First-principles data

| compound | space group | case | functional | remark | result | experiment |
|---|---|---|---|---|---|---|
| Ba₂Ga₃Al | Fmmm | Ba-site K (next to 4 Al and 8 Ga), 1 in 8 | r²SCAN | - | cell length a 8.830 Å; b lattice parameter 10.43 Å; c-axis lattice parameter 15.32 Å; ⟨d⟩ from the doped site to its 12 NNs 3.673 Å; atomic volume change ΔΩ/Ω0 -0.250 % | - |
| InAl2N2As | Cm | P substituting for N (site 1 of 4), 1 in 12 | r²SCAN | - | cell length a 13.15 Å; b lattice parameter 3.574 Å; c-axis lattice parameter 8.567 Å; ⟨d⟩ from the doped site to its 3 NNs 2.353 Å; atomic volume change ΔΩ/Ω0 3.500 % | - |
| CsHg₂GaTe₄ | I222 | Te-site Sb, 1 in 16 | r²SCAN | - | cell length a 7.187 Å; b lattice parameter 9.120 Å; c-axis lattice parameter 9.631 Å; ⟨d⟩ from the doped site to its 2 NNs 2.694 Å; atomic volume change ΔΩ/Ω0 -1.727 % | - |
| Ga₄Al₄Te₃Se₅ | P3m1 | Te-site Sb (site 1 of 3), 1 in 9 | r2SCAN+D3(BJ) | - | cell length a 3.870 Å; c-axis lattice parameter 33.01 Å; ⟨d⟩ from the doped site to its 3 NNs 2.604 Å; atomic volume change ΔΩ/Ω0 -0.627 % | - |
| Ba3ZnN2O | P4/mmm | As substituting for N, 1 in 8 | HSE06 | - | cell length a 4.138 Å; c-axis lattice parameter 9.480 Å; d_avg (doped site to nearest atom) 2.194 Å; atomic volume change ΔΩ/Ω0 5.146 % | - |
| HfNbPd | P4/nmm | - | r²SCAN | - | cell length a 3.413 Å; c-axis lattice parameter 9.319 Å; density ρ 11.56 g cm⁻³; avg. NN distance rNN 2.759 Å; minimum nearest-neighbour distance 2.756 Å | - |
| V₅Mo | Cmmm | - | r²SCAN | - | cell length a 4.250 Å; b lattice parameter 12.82 Å; c-axis lattice parameter 3.011 Å; density ρ 7.097 g cm⁻³; avg. NN distance rNN 2.567 Å; minimum nearest-neighbour distance 2.549 Å | - |
| chalcopyrite AgGaSe₂ | - | Ag-site Pd, 1 in 10 | r²SCAN | - | cell length a 6.022 Å; c-axis lattice parameter 10.89 Å; ⟨d⟩ from the doped site to its 4 NNs 2.544 Å; atomic volume change ΔΩ/Ω0 -0.748 % | - |
| Zn₂Ge₃O₈ | - | (100)-oriented film, about 10 Å thick (on the ordered crystal's own axes) | GGA-PBEsol | - | cell length a 4.950 Å; b lattice parameter 5.706 Å; avg. NN distance rNN 1.881 Å; thickness d from the bottommost to the topmost atom 7.474 Å | - |
| beta-GaSe | P63/mmc | Be substituting for Ga, 1 in 16 | r2SCAN+D3(BJ) | - | cell length a 3.753 Å; c-axis lattice parameter 15.72 Å; ⟨d⟩ from the doped site to its 4 NNs 2.269 Å; atomic volume change ΔΩ/Ω0 -2.080 % | - |
| HfZrAs₂S₂ | C2 | As-site Ge, 1 in 10 | r²SCAN | - | cell length a 6.247 Å; b lattice parameter 12.50 Å; c-axis lattice parameter 3.590 Å; ⟨d⟩ from the doped site to its 6 NNs 2.763 Å; atomic volume change ΔΩ/Ω0 -0.150 % | - |
| LaNi₂BiAs | P4/nmm | - | r²SCAN | - | cell length a 4.466 Å; c-axis lattice parameter 9.805 Å; density ρ 9.176 g cm⁻³; avg. NN distance rNN 2.645 Å; minimum nearest-neighbour distance 2.411 Å | - |
| SrAu₂In | R-3m | In-site Ge, 1 in 8 | r²SCAN | - | cell length a 4.734 Å; c-axis lattice parameter 15.56 Å; ⟨d⟩ from the doped site to its 6 NNs 2.761 Å; atomic volume change ΔΩ/Ω0 -0.822 % | - |
| WIr | P4/mmm | - | r²SCAN | - | cell length a 2.757 Å; c-axis lattice parameter 3.916 Å; density ρ 20.98 g cm⁻³; avg. NN distance rNN 2.757 Å; minimum nearest-neighbour distance 2.757 Å | - |
| Ta | Im-3m | - | GGA-PBEsol | - | cell length a 3.281 Å | a = 3.303 Å (body-centered cubic, 293 K) |
| Ta₂Pt | I4/mcm | - | r²SCAN | - | cell length a 6.390 Å; c-axis lattice parameter 5.161 Å; density ρ 17.55 g cm⁻³; avg. NN distance rNN 2.688 Å; average distance between Pt and its 10 nearest neighbours 2.709 Å | - |
| ZrNbMoN₃ | P-3m1 | Mo-site In, 1 in 8 | r²SCAN | - | cell length a 3.011 Å; c-axis lattice parameter 16.76 Å; ⟨d⟩ from the doped site to its 6 NNs 2.301 Å; atomic volume change ΔΩ/Ω0 1.021 % | - |
| LaAu₂Ge₂ | I4/mmm | Au-site Ni, 1 in 10 | r²SCAN | - | cell length a 4.445 Å; c-axis lattice parameter 10.40 Å; ⟨d⟩ from the doped site to its 4 NNs 2.420 Å; atomic volume change ΔΩ/Ω0 -1.820 % | - |
| HfWTi₂O₈ | P-4m2 | W-site Nb, 1 in 4 | r²SCAN | - | cell length a 3.918 Å; c-axis lattice parameter 9.477 Å; ⟨d⟩ from the doped site to its 6 NNs 1.997 Å; atomic volume change ΔΩ/Ω0 2.092 % | - |
| Ga₄AlN₂As₃ | R3m | - | GGA-PBEsol | - | cell length a 3.657 Å; c-axis lattice parameter 45.61 Å; density ρ 5.267 g cm⁻³; avg. NN distance rNN 2.168 Å; minimum nearest-neighbour distance 1.939 Å | - |
| Sc₃ZnO | Pm-3m | O-site N, 1 in 7 | r²SCAN | - | cell length a 4.352 Å; ⟨d⟩ from the doped site to its 6 NNs 2.161 Å; atomic volume change ΔΩ/Ω0 0.405 % | - |
| A15 V₃Au | - | vanadium-site As, 1 in 24 | r²SCAN | - | cell length a 4.850 Å; ⟨d⟩ from the doped site to its 14 NNs 2.851 Å; atomic volume change ΔΩ/Ω0 0.622 % | - |
| Cu3Au-type PdCu₃ | - | Pd-site Ge, 1 in 8 | r²SCAN | - | cell length a 3.670 Å; ⟨d⟩ from the doped site to its 12 NNs 2.588 Å; atomic volume change ΔΩ/Ω0 -0.218 % | - |
| SnGe₃Si₁₀ | R3m | Ge-site In (site 2 of 3), 1 in 9 | r²SCAN | - | cell length a 3.936 Å; c-axis lattice parameter 68.25 Å; ⟨d⟩ from the doped site to its 4 NNs 2.539 Å; atomic volume change ΔΩ/Ω0 1.090 % | - |
| PbGaBO₄ | Pnma | Ga-site Si, 1 in 4 | r²SCAN | - | cell length a 6.866 Å; b lattice parameter 5.838 Å; c-axis lattice parameter 8.133 Å; ⟨d⟩ from the doped site to its 6 NNs 1.816 Å; atomic volume change ΔΩ/Ω0 -5.391 % | - |
| Zr₂Ga | P6₃/mmc | - | r²SCAN | - | cell length a 4.858 Å; c-axis lattice parameter 5.857 Å | - |
| IrAl₃ | P6₃/mmc | Ir-site Ta, 5.56% Ta | r²SCAN | - | cell length a 4.280 Å; c-axis lattice parameter 7.791 Å; ⟨d⟩ from the doped site to its 11 NNs 2.663 Å; atomic volume change ΔΩ/Ω0 1.042 % | - |
| L21 MnFe₂Al | - | Al-site Pb, 1 in 8 | GGA-PBEsol | not the ground state | cell length a 5.652 Å; ⟨d⟩ from the doped site to its 8 NNs 2.542 Å; atomic volume change ΔΩ/Ω0 2.819 % | - |
| CaIn2Bi2 | P63/mmc | Ta substituting for Ca, 1 in 6 | GGA-PBEsol | - | cell length a 4.572 Å; c-axis lattice parameter 18.43 Å; ⟨d⟩ from the doped site to its 6 NNs 2.945 Å; atomic volume change ΔΩ/Ω0 -0.730 % | - |
| Zr₂Pd₂Au | Cmcm | - | r²SCAN | - | cell length a 15.00 Å; b lattice parameter 4.974 Å; c-axis lattice parameter 4.910 Å; density ρ 10.74 g cm⁻³; avg. NN distance rNN 2.789 Å; minimum nearest-neighbour distance 2.763 Å | - |
| L12 Mn₃Ge | Pm-3m | - | r²SCAN | - | cell length a 3.780 Å | a = 3.802 Å (powder, X-ray Rietveld refinement) |
| Ta₂Si | I4/mcm | Si-site Mg, 25% Mg | r²SCAN | - | cell length a 6.244 Å; c-axis lattice parameter 5.087 Å; ⟨d⟩ from the doped site to its 10 NNs 2.702 Å; atomic volume change ΔΩ/Ω0 3.228 % | - |